Computed values

| crystal | symmetry | case | theory | remark | result | measured |
|---|---|---|---|---|---|---|
| Tl2As2SnS6 | P-3 | - | HSE06@PBE | - | calculated bandgap 1.62 eV | band gap = 1.68 eV (powder, diffuse reflectance) |
| In3GaP4 | Cm | -0.75% biaxial strain in the (001) plane | PET-OMat-S (machine-learned potential) | - | volume 24.8 Å3/atom | - |
| GaBSb2 | R3m | - | GGA-PBEsol | - | volume 23.0 Å3/atom | - |
| Hg5SSe2Te2 | R3m | - | optB88-vdW | - | volume 32.7 Å3/atom | - |
| Ba2AgAuSb2 | P-6m2 | - | DFT-LDA | - | formation energy from the elements -0.88 eV/atom | - |
| HgCdS2 | P3m1 | - | Stillinger-Weber (force field) | - | elastic stiffness coefficient c44 29.37 GPa; ν (Hill average) 0.286; longitudinal sound velocity vl (polycrystalline) 4.149 km s⁻¹; transverse wave speed cT in a polycrystalline solid 2.273 km s⁻¹; Debye temperature ΘD from the average sound velocity 258.1 K | - |
| Pb2ZrTiO6 | P4mm | - | GGA-PBEsol | without LO-TO splitting | maximum zone-center phonon frequency (no LO-TO splitting) 765 cm⁻¹ | - |
| MgScAgTl | F-43m | - | GGA-PBE | - | volume 21.1 Å3/atom | - |
| Co | Fm-3m | -0.5% isotropic strain within the (110) plane | GGA-PBEsol | - | average DOS within approximately ±0.2 eV of the Fermi level 1.160 states/eV per atom; mean magnitude of the group velocity on the Fermi surface 3.772 10⁵ m/s; spin polarisation of the electronic states near the Fermi level -73.46 %; largest atomic spin magnetic moment 1.728 μB | Co (cubic close-packed (fcc), nanocrystalline, Fm-3m): ordered moment = 1.8 μB (film, 21.6 nm, for Co, 300 K, SQUID magnetometry) |
| TaSbO5 | Amm2 | - | PBEsol+U | - | bulk modulus B0 182 GPa | - |
| 1T-HfS2 | - | - | r²SCAN | - | calculated direct gap Eg,dir 2.132 eV | - |
| HfZr2Al | Fm-3m | cell parameters taken from HfZr2Ga | GGA-PBE | - | average distance from each atom to its closest neighbor 2.988 Å; Al-site bond length averaged over the 8 nearest neighbours 2.988 Å | - |
| Sr3HfTiO7 | I4mm | +2.4% [100] uniaxial strain | PET-OMAD-S (machine-learned potential) | - | E(ε) − E(0) 5.882 meV/atom; stress along the uniaxial loading direction (positive for tension) 5.569 GPa | - |
| Li2MgIn | Fm-3m | - | GGA-PBEsol | - | average DOS within approximately ±0.2 eV of the Fermi level 0.300 states/eV per atom; mean magnitude of the group velocity on the Fermi surface 10.12 10⁵ m/s; intraband plasma frequency ωp (isotropic average) 6.631 eV; directionally averaged resistivity–mean free path product 11.27 10⁻¹⁶ Ω m² | - |
| In8SeSTe6 | Cmm2 | -1.5% [010] uniaxial strain | PET-OMat-S (machine-learned potential) | - | volume 32.2 Å3/atom | - |
| BaCr2Fe2O7 | R32 | - | PBE+U | - | net magnetic moment μ 0.00 μB per atom | - |